Computed values

Formula & Symmetry & Method & Static dielectric constant & observed \\
\hline
trigonal In$_2$TeO$_6$ & No. 150 & r2SCANh & 11.0 & - \\
trigonal Na$_2$Ge(OH)$_6$ & No. 147 & r2SCAN+rVV10 & 5.8 & - \\
tetragonal Ag$_2$HgO$_2$ & No. 96 & HSE06 & 7.5 & - \\
monoclinic ZrSnO$_4$ & No. 13 & r2SCANh & 17.4 & - \\
trigonal MgZn$_4$O$_5$ & No. 156 & r2SCANh & 7.8 & - \\
huntite-type YAl$_3$(BO$_3$)$_4$ & - & r2SCANh & 10.0 & static permittivity 11.1 (along c, 295 K, parallel-plate capacitor) \\
NiMnIn2O6 & P21/c & r2SCAN+U, with PBEsol+U's ε∞ & 24.3 & - \\
Al2Mo3O12 & Pbcn & HSE06 & 6.7 & - \\